[PBE] hexagonal zinc selenide: volumetric mass density = 5.08 g/cc, energy relative to the most stable decomposition products = -463 meV/atom, cohesive energy of the solid = 2.57 eV atom⁻¹; vs expt.: density = 5.26 g/cm³ (wurtzite, 300 K); ZnSe (F-43m): cohesive energy = 2.58 eV per atom (printed per chemical bond, four bonds per atom pair)
[r2SCAN] Ti3Sn (#223), no spin: volumetric mass density = 6.10 g/cc, cohesive energy of the solid = 4.64 eV atom⁻¹, density of states at the Fermi level = 1.684 per eV per atom; vs expt.: Ti3Sn (P63/mmc): density = 6 g/cm³
[r2SCAN] MgNiCrO4 (#74): maximum magnetic moment on an individual atom = 2.17 μ_B, μ_0M = 0.66 T, Fermi-level spin polarization magnitude = 100 %, energy of the lowest non-ferromagnetic order relative to the ferromagnetic state = 11.7 meV per magnetic atom
[PBE] CsFeO2 (#64): theoretical band gap = 1.58 eV
[r²SCANh] Ag3F8 (P-1): ΔE_f = -1.19 eV atom⁻¹
[r2SCAN] LiNi3H4 (#223): net spin moment = 0.00 μB/atom
[PBE] CrB-type niobium monoboride, no spin: volume per atom = 11.5 Å³/atom; vs expt.: NbB (Cmcm): volume = 11.39 Å³/atom (diffraction)
[r2SCAN] Ti2Fe4GaAs (#123): incompressibility = 226 GPa
[r²SCAN+U] Li5Fe3O8 (#12): theoretical direct gap E_g^dir = 0.55 eV
[r2SCAN] O3-potassium chromium disulfide: volumetric mass density = 3.16 g/cc, energy relative to the most stable decomposition products = -59 meV/atom, cohesive energy of the solid = 3.82 eV atom⁻¹
[r²SCANh] ordered Mg0.75Zn0.25Se (#215): net spin moment = 0.00 μB/atom
[r2SCAN] YTh2S4 (#123): modulus of elasticity in shear = 45 GPa, Young's modulus E = 116 GPa
[HSEsol] Rb2AgAuCl6 (#139): volume per atom = 28.0 Å³/atom
[r2SCAN] Sr3AlO4F (I4/mcm): theoretical band gap = 5.06 eV
[PBE] LaBeZrN3 (#63): volumetric mass density = 6.14 g/cc, cohesive energy of the solid = 6.37 eV atom⁻¹
[r²SCAN+U] LiFe3Cr2O8 (#44): volume per atom = 10.4 Å³/atom
[r²SCAN+rVV10] Cs2FeSbS4 (C2): ΔE_f = -0.93 eV atom⁻¹
[r2SCAN] Na2MgSn (F-43m): net spin moment = 0.00 μB/atom
[r2SCAN] copper germanium selenide (Cu2GeSe3) (#25): ΔE_f = -0.23 eV atom⁻¹; vs expt.: Cu2GeSe3 (Cc): formation enthalpy = -170 kJ/mol (at 298 K, by electromotive force measurements)
[r²SCAN+rVV10] BiAlO3 (Cm): position of the strongest infrared absorption line = 476 1/cm, maximum IR mode intensity = 855 km/mol per formula unit, summed intensity of all IR-active modes per unit volume = 85.42 km/mol per Å³, strength of the most intense infrared absorption line normalised to the summed strength of all lines = 17 %, frequency of the highest optical mode at q = 0 neglecting LO–TO splitting = 689 1/cm
[r²SCAN+rVV10] PaCCl3 (#2): net spin moment = 0.00 μB/atom
[r²SCAN+rVV10 with independent particles and HSE06's gap] ZrIBr (#11), gap: HSE06, wavelength: 589, thickness: 500: high-frequency dielectric constant ε_∞ in the independent-particle approximation = 10.80
[r²SCAN+U] Ag2BaMnV2O8 (#147) (remark: the magnetic order is undecided): maximum magnetic moment on an individual atom = 4.18 μ_B, μ_0M = 0.30 T, energy of the lowest non-ferromagnetic order relative to the ferromagnetic state = 0.0 meV per magnetic atom
[HSE06] Cs2RuH5 (#8): theoretical band gap = 2.47 eV
[r²SCAN+rVV10] Rb2AgInBr6 (I4/m): net spin moment = 0.00 μB/atom
[PBEsol] VSb (Cmcm): maximum magnetic moment on an individual atom = 1.66 μ_B, μ_0M = 0.00 T, Fermi-level spin polarization magnitude = 0.0 %, energy of the lowest non-ferromagnetic order relative to the ferromagnetic state = -92 meV per magnetic atom
[LAK] Li4BeP2 (#115): theoretical band gap = 1.92 eV
[r²SCAN+rVV10] TlCuF5 (#15): volumetric mass density = 6.33 g/cc, energy relative to the most stable decomposition products = 51 meV/atom, cohesive energy of the solid = 3.48 eV atom⁻¹
[r2SCAN] La2Mn2GaGe3 (I-4m2): ΔE_f = -0.71 eV atom⁻¹
[r²SCAN+rVV10] NbVO4 (#109): ΔE_f = -2.87 eV atom⁻¹
[r²SCAN+rVV10] TlCuF3 (#140): maximum magnetic moment on an individual atom = 0.73 μ_B, μ_0M = 0.00 T, energy of the lowest non-ferromagnetic order relative to the ferromagnetic state = -58 meV per magnetic atom
[PBE] LaCuAs (P63/mmc): net spin moment = 0.00 μB/atom